Task: estimate the N12 result for In2PBi in R3m (remark: without LO-TO splitting).
Answer: highest phonon wavenumber at q = 0 (without LO–TO splitting) 305 cm-1

Task: estimate the GGA-PBEsol result for rhombohedral AlIn₃As₃N in R3m.
Answer: mean atomic volume 23.3 Å^3/atom

Task: estimate the PET-OMAD-S+D3(BJ) (machine-learned potential) result for HP1-SiS₂ in P2₁/c (under 2 GPa).
Answer: mean atomic volume 19.4 Å^3/atom
As measured, SiS2 (I-42d) at ambient pressure has a volume of 21.34 Å³/atom (diffraction).

Q: What does r2SCAN meta-GGA give for SrAuSb in P-6m2?
A: The ρ_calc is 7.937 g/cc, the average nearest-neighbor distance is 2.971 Å, the lattice parameter a is 4.708 Å, the lattice parameter c is 13.29 Å and the average of the 3 shortest interatomic distances from the Sb site is 2.720 Å.

Task: estimate the SevenNet-0+D3(BJ) (machine-learned potential) result for rhombohedral ThOHI in R3̄m (remark: without LO-TO splitting).
Answer: highest phonon wavenumber at q = 0 (without LO–TO splitting) 1176 cm-1

Task: estimate the PET-OMAD-S (machine-learned potential) result for Sr3GaO in Pm-3m.
Answer: speed of sound (longitudinal, polycrystalline) 4.258 km/s, polycrystalline shear wave velocity 2.575 km/s and Debye temperature from elastic wave velocities 285.9 K

Task: estimate the r2SCAN meta-GGA result for Ba2ZrMnO6 in Fm-3m (remark: not the ground state; without LO-TO splitting).
Answer: highest phonon wavenumber at q = 0 (without LO–TO splitting) 749 cm-1

Q: What does MACE-MPA-0 (machine-learned potential) give for rhombohedral PtIr₂Sc₄ in R3̄m?
A: The elastic stiffness constant C44 is 58.05 GPa, the Poisson's ratio from the Hill-averaged bulk and shear moduli is 0.335, the speed of sound (longitudinal, polycrystalline) is 4.441 km/s, the polycrystalline shear wave velocity is 2.213 km/s and the Debye temperature from elastic wave velocities is 276.5 K.

Q: What does HSE06 hybrid DFT give for tetragonal SnPt₂TiSr in I4̄m2?
A: The lowest optical phonon frequency at Γ (imaginary shown as negative) is 77.09 cm-1.

Task: estimate the r2SCAN-L result for W3VCN in Imm2 (-3% biaxial strain in the (010) plane).
Answer: average DOS within approximately ±0.2 eV of the Fermi level 0.387 states/eV per atom

Task: estimate the HISS+SOC result for NaLi2AcP2 in P-3m1 (-4.5% biaxial strain in the (0001) plane).
Answer: calculated band gap 1.37 eV

Q: What does RS-DDH give for tetragonal CaBa₃Se₄ in P4/mmm (-3% strain applied along the [110] axis)?
A: The calculated band gap is 3.06 eV.